Calculations on hexagonal hafnium vanadium niobium nitride Hf₂VNbN₄ (P6̄m2) with PET-MAD-S 1.6 (machine-learned potential) yield a ΔE_f of -1.57 eV atom⁻¹. Calculations on hexagonal CoNi₄Cu₅ intermetallic (P6̄m2) with PET-OMat-S (machine-learned potential) yield a ΔE_f of 0.05 eV atom⁻¹. Calculations on tetragonal Br₆Cs₂HgP (P4/mmm) with WC (remark: doubtful: it includes the strain energy of another functional's geometry) yield a ΔE_f of -1.19 eV atom⁻¹. With MACE-MPA-0 (machine-learned potential), we obtain for tetragonal niobium diphosphide (NbP₂) (I4/mmm) (fixed NbAs₂ cell) a K_0 of 67 GPa. Calculations on rhombohedral Co₂NiCu intermetallic (R3m) ((101̄0)-plane biaxial strain: +2.4%) with AM05 yield an electronic density of states near the Fermi level (within about 0.2 eV) of 0.925 states/eV per atom, a mean Fermi speed of 3.132 10⁵ m/s, a spin polarisation of the electronic states near the Fermi level of -60.84 % and a largest local spin magnetic moment μ_spin of 1.599 μ_B. With r2SCAN meta-GGA, we obtain for monoclinic GaIMnS₂ (P2/m) (fixed MnGaSe₂I cell) a magnetic moment per atom of 0.00 μ_B/atom. Calculations on a sheet of BiInSb₄Se₆Te₃ with GGA-PBEsol (remark: doubtful) yield an electron affinity of 4.75 eV. With GGA-PBE, we obtain for Pd4GeSi (P-6m2) (at 6 GPa) a relative volume change of -3.459 %. With MACE-MPA-0 (machine-learned potential), we obtain for InAlN2 (Pmn21) (at 1.5 GPa) a lowest zone-centre optic mode frequency (negative when imaginary) of 96.42 1/cm. Calculations on trigonal ordered WS₁.₂₅Se₀.₇₅ (P3m1) ((0001)-plane biaxial strain: -1%) with GFN1-xTB (tight binding) (remark: doubtful) yield an effective mass of electrons of 0.63 m0. In experiments on AlAs (F-43m), the Debye temperature is 417 K (sphalerite). Calculations on aluminum arsenide (AlAs) with GFN1-xTB (tight binding) yield a S-wave velocity of the polycrystalline material of 2.652 km s⁻¹ and an elastic Debye temperature θ_D of 317.0 K. Calculations on trigonal GaGeHSr (P3m1) with MACE-MPA-0 (machine-learned potential) yield a Voigt–Reuss–Hill shear modulus of 32.44 GPa, an E_VRH of 78.63 GPa, an elastic stiffness constant C11 of 104.1 GPa, an elastic stiffness constant C12 of 25.40 GPa, an elastic stiffness constant C13 of 24.60 GPa and an elastic stiffness constant C33 of 63.07 GPa. Calculations on hexagonal close-packed lithium (biaxially strained by +3.6% in the (112̄0) plane, cell otherwise fixed) with MEAM (force field) yield a lowest zone-centre optic mode frequency (negative when imaginary) of 109.0 1/cm. Experiment gives NiAl (Pm-3m) a bulk modulus of 166 GPa. With GGA-PBEsol, we obtain for B2 nickel monoaluminide (Pm3̄m) a K_0 of 173 GPa. When AlN (F-43m) is measured, the static permittivity is 8.07 (film, from the ellipsometric dielectric function). With PBE+D3(BJ), we obtain for cubic aluminum nitride (AlN) (F4̄3m) a static dielectric constant κ of 8.4. Calculations on tetragonal rubidium lead iodide RbPb₂I₅ (I4/mcm) with PET-MAD-S 1.6 (machine-learned potential) yield a mean atomic volume of 40.5 Å3/atom. With PET-OMat-S (machine-learned potential), we obtain for orthorhombic MnFe₂ intermetallic (Fmmm) a ΔE_f of 0.05 eV atom⁻¹. Experiment gives ZnP2 (P43212) a volume of 19.82 Å³/atom (diffraction). With GGA-PBEsol, we obtain for alpha-zinc diphosphide a mean atomic volume of 19.3 Å3/atom. With PBE+D3(BJ), we obtain for trigonal ordered WSe₀.₅Te₁.₅ (P3m1) (biaxially strained by -2.4% in the (0001) plane, cell otherwise fixed) (remark: without LO-TO splitting) a top zone-centre optical mode of 281 1/cm. Calculations on orthorhombic Bi₂SSe₂Sn (Imm2) with GGA-PBE yield a mean atomic volume of 27.5 Å3/atom. With GGA-PBE, we obtain for Ag2SnCl6 (P4/mnc) a reciprocal of the direction-averaged inverse hole effective mass of 2.457 m0. Calculations on hexagonal BInN₂ (P6̄m2) with optB88-vdW yield an electronic density of states near the Fermi level (within about 0.2 eV) of 0.109 states/eV per atom. Calculations on Ga4AlP5 (Imm2) (-2.4% biaxial strain in the (001) plane) with revPBE+D3(BJ) yield a calculated min. direct gap of 1.870 eV. With GGA-PBEsol, we obtain for layered lithium cobalt oxide (R3̄m) (under uniaxial strain of +3% in the [0001] direction) an E_strain of 3.989 meV/atom and a uniaxial stress (+ tensile, − compressive) of 5.868 GPa. Calculations on orthorhombic ordered WS₁.₅Te₀.₅ (Pmc2₁) (under uniaxial strain of -2.4% in the [100] direction) with HSE06@PBE yield a calculated min. direct gap of 1.647 eV. With GGA-PBE, we obtain for monoclinic lanthanum yttrium nitride LaYN₂ (C2/m) (applied [010]–[001] shear of +0.75%) an E_strain of 0.252 meV/atom and a shear stress σ_s of 0.641 GPa. Calculations on rhombohedral indium scandium zinc oxide InScZnO₄ (R3m) with MACE-MPA-0+D3(BJ) (machine-learned potential) yield a K_0 of 139 GPa. With GGA-PBEsol, we obtain for rhombohedral AlCGaO (R3m) (P = 5 GPa) a relative volume change of -3.792 %. Calculations on MgAl2CSi (P3m1) (at 3 GPa) with TPSS yield a calculated VBM–CBM gap of 0.00 eV. With PBE+U, we obtain for tetragonal gadolinium osmium palladium boride GdOs₂Pd₂B₄ (P4₂) a largest local spin magnetic moment μ_spin of 6.890 μ_B. Calculations on orthorhombic AsGaInSb (Pmm2) (under uniaxial strain of +2% in the [010] direction) with GGA-PBE (remark: without LO-TO splitting) yield a top zone-centre optical mode of 210 1/cm. With PBE0@PBE, we obtain for a sheet of zirconium diselenide (ZrSe₂) (uniaxial strain ε_xx = -1.2%, x ∥ shortest lattice vector) a calculated VBM–CBM gap of 1.74 eV.